Formula, Space group, Case, Theory, Remark, Result, measured
Al4TiO8, #12, "substitutional lead impurity at the aluminum site (PbAl) (4-fold site), 1 in 12", DFT-PBEsol, -, calculated max. energy gap near EF 1.355 eV; calculated gap between the highest occupied and lowest unoccupied levels 0.134 eV, -
Sc3InGa2N6, #38, "neutral antisite indium on the scandium sublattice (InSc) (site 3 of 3), 24-atom cell", DFT-PBEsol, -, calculated max. energy gap near EF 0.765 eV; calculated gap between the highest occupied and lowest unoccupied levels 0.765 eV, -
RbVN2, #227, "substitutional niobium impurity at the vanadium site (Nb_V), 12.5% Nb", DSH, -, calculated max. energy gap near EF 1.610 eV; calculated gap between the highest occupied and lowest unoccupied levels 1.610 eV, -
LuTaO4, #13, -, r2SCAN+D3(BJ), -, calculated max. energy gap near EF 4.603 eV; calculated gap between the highest occupied and lowest unoccupied levels 4.603 eV, -
Ba2LaRuO6, P-1, -, hybrid DFT (HSE06), not the ground state, calculated max. energy gap near EF 2.229 eV; calculated gap between the highest occupied and lowest unoccupied levels 2.229 eV; maximum local spin moment 1.903 Bohr magnetons, "ordered moment 1.96 μB (powder, for Ru, neutron diffraction)"
Ba2ZrTiO6, #99, "substitutional tantalum impurity at the zirconium site (TaZr), 1 in 4", DD-PBE0, "doubtful: the k-mesh, or the interpolation on it, may be too coarse", calculated max. energy gap near EF 3.820 eV, "undoped Ba2ZrTiO6 (alloy, Pm-3m): band gap 3.3 eV (diffuse reflectance)"
Ba2In2O5, Ima2, -, r2SCAN+rVV10, -, calculated max. energy gap near EF 1.346 eV; calculated gap between the highest occupied and lowest unoccupied levels 1.346 eV, "optical gap 2.94 eV (at an unstated temperature, by diffuse reflectance spectroscopy, on a polycrystal)"
SnPt3S4Se4, P3m1, "neutral Sn-on-Pt antisite (site 2 of 3), 36-atom cell", r2SCAN+D3(BJ), -, calculated max. energy gap near EF 0.325 eV; calculated gap between the highest occupied and lowest unoccupied levels 0.325 eV, -